DFT results

Mg2ZnS2Se (space group Cmc21), (110) slab, slab thickness = 18.0 Å; HISS; calculated energy gap 4.4 eV
LaVO4 (space group I41/a); r2SCAN; calculated energy gap 3.5 eV; vs experimental value: LaVO4 (monoclinic monazite, P21/c): band gap = 3.5 eV (powder)
Sn4GeS4Se6 (space group Cm), sheet, 2 layers; MS0; calculated energy gap 0.9 eV
ZnTiO3 (space group P-1), (100) slab, slab thickness = 9.9 Å; HSE06; calculated energy gap 5.0 eV; vs experimental value: bulk ZnTiO3 (R-3): band gap = 3.1 eV
Fe3Ni (space group R-3m), (0001) surface, 4.0 Å film; PBEsol; calculated energy gap 0.0 eV
Ni3AuSn6 (space group R-3m), (11-20) slab, slab thickness = 8.5 Å; HSE06; calculated energy gap 0.0 eV
Sc2Sb2Se3Te3 (space group Cm), sheet, 1 layer; HSEsol+SOC; calculated energy gap 0.8 eV
ZrNiGe (space group P63mc), (10-10) slab, slab thickness = 10.6 Å; HSE06; calculated energy gap 0.0 eV
Ti4Pd (space group I4/mmm); r2SCAN; calculated energy gap 0.0 eV
Au2Ag3Zn6, (001) film, about 10 Å thick (on the ordered crystal's own axes); PBEsol; calculated energy gap 0.0 eV
YNi2In (space group P63/mmc), (10-10) slab, slab thickness = 7.5 Å; r2SCAN+rVV10; calculated energy gap 0.0 eV
CrB-type YSi, (001) slab, slab thickness = 22.8 Å; HSE06; calculated energy gap 0.0 eV; vs experimental value: bulk YSi (Cmcm): band gap = 0 eV (metallic, no gap)
YPtPdIn, (110) thin film, t ≈ 12 Å, outermost In atoms replaced with Ga; HSE06; calculated energy gap 0.0 eV
CuAuSn (space group I4/mmm), (100) slab, slab thickness = 6.1 Å; r2SCAN; calculated energy gap 0.0 eV
Ba2SrFeO6 (space group I4/m), (100) slab, slab thickness = 5.9 Å; HSE06; calculated energy gap 1.2 eV
ZrCoZn (space group P-62m), (10-10) slab, slab thickness = 5.9 Å; HSE06; calculated energy gap 0.0 eV
HfPdSi2 (space group Pmc21), (010) slab, slab thickness = 20.9 Å; HSE06; calculated energy gap 0.0 eV
LaY2In6 (space group P6/mmm); HSE06; calculated energy gap 0.0 eV
Pb3TeO4I2 (space group Amm2), (010) surface, 8.6 Å film; HISS+SOC; calculated energy gap 2.1 eV
BaZnO2 (space group Pnma), (100) slab, slab thickness = 11.9 Å; HSE06; calculated energy gap 2.3 eV
ullmannite-type IrSbS; HISS; calculated energy gap 2.6 eV
Hf4C2SiGe (space group P-6m2), (11-20) surface, 6.5 Å film; HSE06; calculated energy gap 0.0 eV
InGaNAs (space group R3m), (11-20) slab, slab thickness = 3.7 Å; HISS; calculated energy gap 2.5 eV
WIr2Al (space group P4/mmm), (110) slab, slab thickness = 4.0 Å; HSE12s+SOC; calculated energy gap 0.0 eV
YCoGa (space group P-62m), (10-10) slab, slab thickness = 11.9 Å; HSE12s; calculated energy gap 0.0 eV
Y2Ni2Te (space group P-6m2), (11-20) slab, slab thickness = 8.0 Å; HSE06; calculated energy gap 0.0 eV
ThNF (space group R-3m), (10-10) slab, slab thickness = 3.4 Å; sX-LDA; calculated energy gap 1.6 eV; vs experimental value: bulk ThNF (R-3m): band gap = 3.0 eV (approximate experimental value)
Heusler ScPd2In; HISS; calculated energy gap 0.0 eV
Ta3O7F (space group Cmmm); HSE06; calculated energy gap 3.8 eV
ZrB2, (10-11) thin film, t ≈ 13 Å, outermost Zr atoms replaced with Ta; r2SCAN; calculated energy gap 0.0 eV
SrAg2InGa (space group Imm2), (010) slab, slab thickness = 6.7 Å; rMS-RPBEl; calculated energy gap 0.0 eV
W7Cr6 (space group R-3m), (10-11) slab, slab thickness = 8.2 Å; HISS; calculated energy gap 0.0 eV